Formula, Space group, System, Functional, Remark, Volume [Å³ per atom], observed
CsCr5Se8, C2/m, under 0.5 GPa pressure, PET-OMat-S (machine-learned potential), -, 22, -
Ag4In3, I4/mmm, at 10 GPa, MACE-MPA-0 (machine-learned potential), -, 18, -
CsNbCl6, R-3m, -, DFT (r2SCAN), -, 32, -
TaNb11, Immm, +0.5% biaxial strain in the (010) plane, DFT (r2SCAN), -, 18, -
ReAl, Pm-3m, -, OFR2, -, 14, -
Ni4Ag5, I4/mmm, -, EAM (force field), -, 15, -
Ni2PdSn2, P3m1, +1% biaxial strain in the (0001) plane, DFT (PBEsol), -, 16, -
ordered Hf0.6Ti0.4SSe, Cm, -1% (010) biaxial strain, r²SCAN+D3(BJ), -, 22, -
Ni7Pd9, I4/mmm, -, hybrid DFT (HSE06), doubtful, 14, -
Sc3NiZn2, P4/mmm, -, vdW-DF-cx, -, 17, -
cubic KCdF3, Pm-3m, -, r²SCAN+rVV10, -, 17, KCdF3 (Pnma): volume = 16.13 Å³/atom (diffraction)
C2H2N2S, Pnma, -, r²SCAN+rVV10, -, 14, -
Rh3NiAl4, P4/mmm, -, hybrid DFT (HSE06), -, 13, -
ordered InZrSe1.5S1.5, Pm, +1% (001) biaxial strain, DFT (r2SCAN), -, 25, -
Hg3S2Se, P-4m2, P-4m2 order with 22% unlike pairs, DFT (PBEsol), -, 27, -
InSbTe2, C2/m, under 4 GPa pressure, DFT (r2SCAN), -, 30, -